[PBE] As2Te3, isolated sheet: valence band maximum below the vacuum level = 4.6 eV
[LDA] β-Co (remark: doubtful): bulk modulus B_0 = 285 GPa; vs lab value: bulk modulus 182 GPa (300 K)
[PBE+D3(BJ)] WMoS4 (P-6m2), at 1.5 GPa: hole conductivity effective mass (directional harmonic mean) = 0.623 mₑ
[r2SCANh] ordered HgS0.5Se0.5 (P3m1), -2% biaxial strain in the (0001) plane (remark: doubtful: the k-mesh, or the interpolation on it, may be too coarse): theoretical band gap E_g = 0.3 eV
[vdW-DF] ZnTaO3 (Pm-3m): density of states within about 0.2 eV of the Fermi energy = 0.393 states/eV per atom, arithmetic mean of the Voigt and Reuss shear moduli = 63.28 GPa, Young's modulus (Voigt–Reuss–Hill average) = 171.0 GPa, elastic tensor component C11 = 373.9 GPa, elastic tensor component C12 = 100.9 GPa, elastic tensor component C44 = 35.64 GPa
[PBEsol] CoCuAl5 (Cm), +2.4% uniaxial strain along [010]: density of states within about 0.2 eV of the Fermi energy = 0.397 states/eV per atom, elastic strain energy = 4.507 meV per atom, longitudinal stress in uniaxial tension (+) or compression (−) = 4.082 GPa
[HSE06@PBE] TlGaSe2 (I222), +2% uniaxial strain along [010]: theoretical band gap E_g = 0.9 eV; vs lab value: unstrained TlGaSe2 (C2/c): band gap 1.93 eV (indirect)
[GFN1-xTB (tight binding)] ordered PbSe0.5Te0.5 (P4/mmm): lowest q = 0 optical phonon frequency ν_opt (minus sign if imaginary) = -76.83 1/cm